DFT results

Compound & Symmetry & Case & measured & Theory & Result \\
\hline
Ba$_{3}$O$_{2}$Se & I4/mmm & - & - & PBEsol & lowest zone-centre optic mode frequency (negative when imaginary) -124.8 cm-1 \\
HfGeO4 & P-421m & - & - & WC & hole effective mass (harmonic mean over directions) 1.916 m_e \\
TiTaC$_{2}$ & R-3m & - & - & PBE & density of states N(E) averaged over approximately E$_{F}$ ± 0.2 eV 0.305 states/eV per atom; average Fermi velocity 6.622 10⁵ m/s; isotropically averaged Drude plasma energy 6.088 eV; unscreened plasma energy in the basal plane 6.035 eV; free-carrier plasma energy in the c direction 6.195 eV; (ρλ)_avg over directions 9.545 10⁻¹⁶ Ω m² \\
KCu4Se3 & P4/mmm & - & - & PBE & E$_{f}$ -0.35 eV/atom \\
Cd$_{2}$TeSe & P-4m2 & under biaxial strain of -1.2% in the (110) plane & - & Stillinger-Weber (force field) & elastic strain energy 2.156 meV per atom; avg. in-plane stress (+ = tension) -0.945 GPa \\
Si$_{5}$GeN$_{8}$ & Pm & uniaxially strained by -1.2% along [010] & - & GFN1-xTB (tight binding) & theoretical smallest direct gap 4.077 eV \\
Hf$_{5}$NbCN$_{5}$ & P3m1 & - & - & PET-OMat-S (machine-learned potential) & lowest zone-centre optic mode frequency (negative when imaginary) 66.46 cm-1 \\
Al$_{2}$NP & R3m & +3.38% [0001]/[1-100] shear strain & - & PBEsol0 & theoretical VBM–CBM gap 0.82 eV \\
TaNbN$_{2}$ & Imm2 & - & - & PBEsol & theoretical VBM–CBM gap 0.00 eV \\
MnFePd$_{6}$ & Fm-3m & lattice parameters set to MnFeNi$_{6}$ values & - & PBEsol & net spin moment 0.96 μB/atom \\
MgCuF$_{3}$ & P2/m & - & - & PBE & theoretical VBM–CBM gap 1.68 eV \\
PdCdP$_{4}$ & Pc & - & - & PET-MAD-S 1.6 (machine-learned potential) & E$_{f}$ -0.20 eV/atom \\
AlBNSb & Cm & - & - & r²SCAN+rVV10 & cell volume per atom 15.7 Å3/atom \\
Mo & Fm-3m & - & Mo (Im-3m): volume = 15.57 Å³/atom (diffraction) & r²SCAN & cell volume per atom 15.9 Å3/atom \\
MgGeO3 & P4mm & at 1 GPa & - & LDA & CBM effective mass 0.24 m_e \\
GeSi2O6 & C222 & -1.5% uniaxial strain along [001] & - & LDA & cell volume per atom 14.4 Å3/atom \\
Cs$_{6}$VSiF$_{14}$ & Cmmm & - & - & PBE+U & net spin moment 0.04 μB/atom \\
Sn$_{5}$MgO$_{6}$ & P4mm & under biaxial strain of +1.5% in the (001) plane & - & LDA & hole effective mass (harmonic mean over directions) 1.668 m_e; elastic strain energy 3.978 meV per atom; avg. in-plane stress (+ = tension) 2.508 GPa \\
GaHg & P2$_{1}$3 & - & - & rev-vdW-DF2 & density of states N(E) averaged over approximately E$_{F}$ ± 0.2 eV 0.446 states/eV per atom \\
Mg4Zn3O7 & R-3m & R-3m order with 29% unlike pairs & - & PBE & relative energy vs. R3m ordering -0.027 meV per atom \\
NbW$_{3}$S$_{8}$ & Pmm2 & under biaxial strain of +1% in the (010) plane & - & GFN1-xTB (tight binding) & density of states N(E) averaged over approximately E$_{F}$ ± 0.4 eV 0.316 states/eV per atom; elastic strain energy 2.381 meV per atom; avg. in-plane stress (+ = tension) 1.991 GPa \\
A15 Cr$_{3}$Ir & - & uniaxially strained by -0.8% along [110] & unstrained Cr3Ir (Pm-3n): volume = 12.85 Å³/atom (diffraction) & PET-OMAD-S (machine-learned potential) & cell volume per atom 12.1 Å3/atom \\
MgMnOSe & Pm & - & - & PBE & net spin moment 0.00 μB/atom \\
TaNbNi$_{6}$ & Pmm2 & - & - & SevenNet-l3i5 (machine-learned potential) & E$_{f}$ -0.35 eV/atom \\
Cr$_{3}$AlB$_{4}$ & Pmmm & +3% strain along the [010] axis, no transverse cell relaxation & - & PBEsol & mean NN distance 1.962 Å; d$_{min}$(B–first shell) 1.738 Å; longest B–X distance (X = first-shell neighbor) 1.759 Å \\
Co$_{3}$Ir$_{3}$MoTi & P-4m2 & - & - & PBEsol & length of lattice vector a 3.712 Å; cell parameter along the c axis 7.403 Å; density 14.60 g/cm³; mean NN distance 2.598 Å; d$_{min}$(Ir–first shell) 2.583 Å; longest Ir–X distance (X = first-shell neighbor) 2.660 Å \\
IrCo$_{3}$ & Pm-3m & - & - & SCAN & net spin moment 1.56 μB/atom \\
BaSr$_{2}$Ti$_{3}$O$_{9}$ & P-3m1 & (11-20) in-plane biaxial strain of +2%, no out-of-plane cell relaxation & - & rigid-ion Morse (force field) & elastic strain energy 11.78 meV per atom; avg. in-plane stress (+ = tension) 7.291 GPa \\
Ba2TiSnO6 & Amm2 & +2% uniaxial strain along [001] & - & r²SCAN & cell volume per atom 13.8 Å3/atom \\
CuVSSe & Pmm2 & - & - & TPSS & net spin moment 0.50 μB/atom \\
K$_{2}$InGaCl$_{6}$ & Fm-3m & - & - & PBEsol & cell volume per atom 28.7 Å3/atom \\
zinc-blende copper monobromide & - & +1.6% strain along the [110] axis, no transverse cell relaxation & - & PBEsol & elastic strain energy 1.116 meV per atom; uniaxial stress σ (positive in tension) 1.178 GPa \\